Calculated properties

compound & symmetry & case & functional & volume [Å³/atom] & measured \\
\hline
lutetium fluoride (LuF$_{3}$) & Pm$\bar{3}$m & no spin & DFT-r2SCAN & 19.7 & - \\
Tl$_{3}$BiAu$_{2}$Te$_{4}$ & C2/m & - & r2SCAN+rVV10 & 30.7 & - \\
ordered CuGa$_{0.5}$Al$_{0.5}$Se$_{2}$ & I$\bar{4}$ & - & DFT-r2SCAN & 21.7 & - \\
Li$_{2}$PdH$_{4}$ & Cmce & - & DFT-r2SCAN & 9.6 & - \\
PtSi$_{3}$P$_{2}$ & P1 & - & r2SCAN+rVV10 & 17.0 & - \\
KNaMgP & P4/nmm & - & r2SCAN+rVV10 & 27.8 & - \\
Cs$_{2}$BiH & Pnma & - & DFT-r2SCAN & 44.1 & - \\
B2 ScPt & Pm$\bar{3}$m & - & DFT-PBEsol & 17.3 & volume = 17.48 Å³/atom (diffraction) \\
CuZrN2 & P63/mmc & - & DFT-r2SCAN & 13.8 & - \\
KTaSiO$_{5}$ & P4$_{1}$ & - & DFT-r2SCAN & 14.9 & - \\
SbAsO$_{3}$ & Cc & - & rev-vdW-DF2 & 16.9 & SbAsO3 (P21/c): volume = 16.22 Å³/atom (diffraction) \\
cubic Laves phase titanium diberyllide & - & - & DFT-PBE & 11.1 & - \\
Sr$_{6}$PdCd$_{2}$ & P$\bar{6}$2m & - & DFT-PBEsol & 36.1 & - \\
LuScS2 & Pmmn & - & DFT-r2SCAN & 18.5 & - \\
VO(PO4) & P4/nmm & - & r2SCAN+rVV10 & 11.4 & VO(PO4) (Pnma): volume = 11.87 Å³/atom (diffraction) \\
Th$_{2}$MgTe & Fm$\bar{3}$m & - & DFT-PBEsol & 27.8 & - \\
ZrCo$_{2}$Si$_{2}$ & I4/mmm & - & DFT-r2SCAN & 13.3 & - \\
Nb$_{6}$HgPb & Pm$\bar{3}$ & - & DFT-r2SCAN & 18.8 & - \\
SnICl & Pca2$_{1}$ & - & rev-vdW-DF2 & 32.1 & - \\
Mg$_{2}$Hg$_{2}$In & I4mm & - & DFT-PBE & 22.9 & - \\
AgTaSe$_{2}$ & P6$_{3}$/mmc & - & r2SCAN+rVV10 & 21.2 & - \\
Li$_{3}$LaAs$_{2}$ & P$\bar{3}$m1 & - & r2SCAN+rVV10 & 19.1 & - \\
HfMo2O8 & I-4m2 & - & DFT-r2SCAN & 14.0 & - \\
LiSrP & P6$_{3}$/mmc & - & r2SCAN+rVV10 & 22.0 & - \\
Nb$_{12}$AlGe$_{2}$Sb & Fm$\bar{3}$ & - & DFT-r2SCAN & 17.5 & - \\
CsNb$_{2}$HO$_{5}$ & Pna2$_{1}$ & - & PBE0 & 15.9 & - \\
RhSbTe & P2$_{1}$/c & - & DFT-r2SCAN & 23.2 & - \\
AcTeSe & P2$_{1}$/c & - & DFT-r2SCAN & 31.7 & - \\
PtZnGe & F-43m & - & DFT-r2SCAN & 17.3 & - \\
Li$_{6}$Ba & P4/mmm & - & DFT-r2SCAN & 27.9 & - \\
AcSeI & P4/nmm & - & vdW-DF-cx & 34.8 & - \\
spinel-type HgAl$_{2}$Se$_{4}$ & - & - & DFT-HSE06 & 22.9 & HgAl2Se4 (I-4): volume = 24.99 Å³/atom (diffraction) \\